Calculated properties

According to PBEsol, GaPd2Sc (space group Fm-3m) has a calculated density of 8.711 g/cc, a nearest-neighbor distance averaged over all atoms of 2.727 angstrom, a lattice parameter a of 6.297 angstrom and a mean bond length between the Pd site and its 8 nearest neighbours of 2.727 angstrom. Experimentally, GaPd2Sc (Fm-3m) has a = 6.346 Å (quoted from Dwight and Kimball).

According to MACE-MPA-0 (machine-learned potential), WCuAgTi (space group P4mm) has a ΔE_f of 0.1 eV/atom.

According to PET-OMat-S (machine-learned potential), hexagonal GaInO3 (-0.8% uniaxial strain along [0001]) has a frequency of the lowest Γ-point optical mode (negative values denote imaginary frequencies) of 81.87 1/cm, a κ_l,avg (300 K) of 16.93 W/(m·K), a lattice thermal conductivity κ_⊥ (normal to c) at 300 K of 17.87 W/(m·K), a lattice thermal conductivity parallel to c (300 K) of 15.06 W/(m·K) and an isotopically pure lattice thermal conductivity κ_pure at 300 K, averaged over x, y and z of 17.00 W/(m·K).

At the PET-OMat-S (machine-learned potential) level, Ag2RhIr (space group P3m1) shows a ΔE_f of 0.2 eV/atom.